{"compound": "O₇Sc₂Ti₂", "space_group": "#12", "system": "+1.5% (010) biaxial strain", "method": "rigid-ion Morse (force field)", "volume [A^3/atom]": 13.4}
{"compound": "CdHgSe₂", "space_group": "#156", "system": "P = 4 GPa", "method": "rev-vdW-DF2", "volume [A^3/atom]": 28.1}
{"compound": "N₃NbTi₂", "space_group": "#139", "method": "PET-OMat-S (machine-learned potential)", "volume [A^3/atom]": 10.2}
{"compound": "copper zinc tin selenide", "space_group": "#25", "method": "PET-OMat-S (machine-learned potential)", "volume [A^3/atom]": 23.9, "measured": "Cu2ZnSnSe4 (I-42m): volume 22.93 Å³/atom (diffraction)"}
{"compound": "CSSiZn", "space_group": "#156", "method": "MACE-MPA-0 (machine-learned potential)", "volume [A^3/atom]": 14.5}
{"compound": "bismuth monoselenide", "space_group": "#14", "method": "PBE+D3(BJ)", "volume [A^3/atom]": 29.6, "measured": "BiSe (Fm-3m): volume 26.87 Å³/atom (diffraction)"}
{"compound": "Zn2AsBr", "space_group": "P3m1", "method": "PET-MAD-S 1.6 (machine-learned potential)", "volume [A^3/atom]": 25.7}
{"compound": "SnGe9Si6", "space_group": "P3m1", "system": "+1.2% biaxial strain in the (0001) plane", "method": "CHGNet 0.3.0 (machine-learned potential)", "volume [A^3/atom]": 23.3}
{"compound": "InN₄ScY₂", "space_group": "#166", "system": "+3% (101̄0) biaxial strain", "method": "PBE", "volume [A^3/atom]": 14.1}
{"compound": "FeNbO₆Pb₂", "space_group": "#123", "system": "-1.2% (001) biaxial strain", "method": "PBE", "remark": "not the ground state", "volume [A^3/atom]": 12.9}
{"compound": "Al₄GeO₈", "space_group": "#12", "method": "SevenNet-l3i5+D3(BJ) (machine-learned potential)", "volume [A^3/atom]": 10.0}
{"compound": "HgS₃SeZn₃", "space_group": "#156", "system": "uniaxial strain ∥ [11̄00]: +1%", "method": "PBEsol", "volume [A^3/atom]": 21.5}